When L12 ScGa3 (Pm-3m) is calculated with r2SCAN, the V/N is 17 Å³/atom. When it is measured, the volume is 17.17 Å³/atom (diffraction).
When Fe2NiIr (P4/mmm) is calculated with r2SCAN with spin-orbit coupling in second variation, the orbital magnetic moment of the most magnetic atom (r2SCAN) is 0.071 μB.
When tetragonal UPt$_{2}$AlSi (No. 129) is calculated with r2SCAN, the E$_{f}$ is -1.0 eV/atom.
We ran HSE06 on jervisite (NaScSi$_{2}$O$_{6}$) and found that its computed E$_{g}$^dir is 7.24 eV.
We ran r2SCAN+rVV10 on LiCrTe2 (P-3m1) and found that its largest atom-resolved magnetic moment is 3.18 μB, its magnetization is 0.00 T and its energy of the lowest non-ferromagnetic order relative to the ferromagnetic state is -3 meV per magnetic atom. When it is measured, the ordered moment is 3.09 μB (for Cr, 1.8 K, neutron powder diffraction).
We ran r2SCAN on cubic Lu$_{2}$ZnS$_{4}$ (No. 227) and found that its V/N is 22 Å³/atom.
We ran r2SCAN+rVV10 on cubic Y$_{3}$Cu$_{3}$Sb$_{4}$ (No. 220) and found that its net magnetic moment μ is 0.0 Bohr magnetons per atom.
When monoclinic PbZn$_{3}$Ga$_{2}$O$_{8}$ (No. 12) is calculated with r2SCAN, the E$_{f}$ is -1.6 eV/atom.
When rhombohedral NaErTe$_{2}$ (No. 166) is calculated with r2SCAN+rVV10 (remark: 4f moments left out), the net magnetic moment μ is 0.0 Bohr magnetons per atom.
When orthorhombic Cs$_{4}$Pb$_{2}$Sn$_{7}$ (No. 44) is calculated with HSE06, the computed band gap is 1.4 eV.
We ran r2SCAN on hexagonal ordered Mg$_{0.5}$Hg$_{1.5}$In (No. 187) and found that its V/N is 24 Å³/atom.
We ran r2SCAN on Ni3TeO6 (R3) (remark: the magnetic order is undecided) and found that its net magnetic moment μ is 0.0 Bohr magnetons per atom.